When Zn7S2Se3Te2 (R3m) is calculated with PET-MAD-S 1.6+D3(BJ) (machine-learned potential), the elastic stiffness constant C44 is 25.95 GPa, the Poisson's ratio (Voigt–Reuss–Hill average) is 0.295, the isotropic aggregate VP is 4.400 km/s, the transverse elastic wave velocity in the polycrystal is 2.373 km/s and the Debye temperature (elastic) is 277.4 K.
We ran PET-MAD-S 1.6 (machine-learned potential) on Mg2AlSn (I4/mmm, #139) and found that its elastic stiffness constant C44 is 19.15 GPa, its Poisson's ratio (Voigt–Reuss–Hill average) is 0.295, its isotropic aggregate VP is 4.678 km/s, its transverse elastic wave velocity in the polycrystal is 2.524 km/s and its Debye temperature (elastic) is 305.4 K.
We ran PET-MAD-S 1.6 (machine-learned potential) on Pt5Ag3 (R-3m, #166) and found that its elastic stiffness constant C44 is 31.87 GPa, its Poisson's ratio (Voigt–Reuss–Hill average) is 0.361, its isotropic aggregate VP is 3.879 km/s, its transverse elastic wave velocity in the polycrystal is 1.810 km/s and its Debye temperature (elastic) is 241.1 K.
We ran PET-OMAD-S (machine-learned potential) on HfNbCN (P4/mmm, #123) and found that its elastic stiffness constant C44 is 108.0 GPa, its Poisson's ratio (Voigt–Reuss–Hill average) is 0.250, its isotropic aggregate VP is 6.525 km/s, its transverse elastic wave velocity in the polycrystal is 3.768 km/s and its Debye temperature (elastic) is 555.8 K.
We ran PET-OMat-S (machine-learned potential) on V2B (I4/mcm, #140) and found that its elastic stiffness constant C44 is 187.2 GPa, its maximum zone-centre phonon frequency ω_max of the modelled cell is 586.1 cm^-1, its Poisson's ratio (Voigt–Reuss–Hill average) is 0.236, its isotropic aggregate VP is 8.409 km/s, its transverse elastic wave velocity in the polycrystal is 4.942 km/s and its Debye temperature (elastic) is 741.8 K.
We ran SevenNet-l3i5 (machine-learned potential) on Ag2CuTaTe4 (P-42m, #111) and found that its elastic stiffness constant C44 is 9.72 GPa, its Poisson's ratio (Voigt–Reuss–Hill average) is 0.270, its isotropic aggregate VP is 2.064 km/s, its transverse elastic wave velocity in the polycrystal is 1.159 km/s and its Debye temperature (elastic) is 120.3 K.
We ran PET-OMAD-S (machine-learned potential) on HfO2 (P42/nmc, #137) (at 5 GPa) and found that its elastic stiffness constant C44 is 47.97 GPa, its Poisson's ratio (Voigt–Reuss–Hill average) is 0.311, its isotropic aggregate VP is 5.560 km/s, its transverse elastic wave velocity in the polycrystal is 2.911 km/s and its Debye temperature (elastic) is 441.5 K. Experimentally, HfO2 (P21/c) at ambient pressure has a Debye temperature of 484 K (polycrystal, from elastic constants, from sonic-resonance elastic moduli). Experimentally, HfO2 (phase not stated) at ambient pressure has a Poisson's ratio of 0.2.
We ran PET-OMat-S (machine-learned potential) on Ca2RhGaN (P4/mmm) and found that its elastic stiffness constant C44 is 39.70 GPa, its Poisson's ratio (Voigt–Reuss–Hill average) is 0.290, its isotropic aggregate VP is 5.079 km/s, its transverse elastic wave velocity in the polycrystal is 2.762 km/s and its Debye temperature (elastic) is 342.2 K.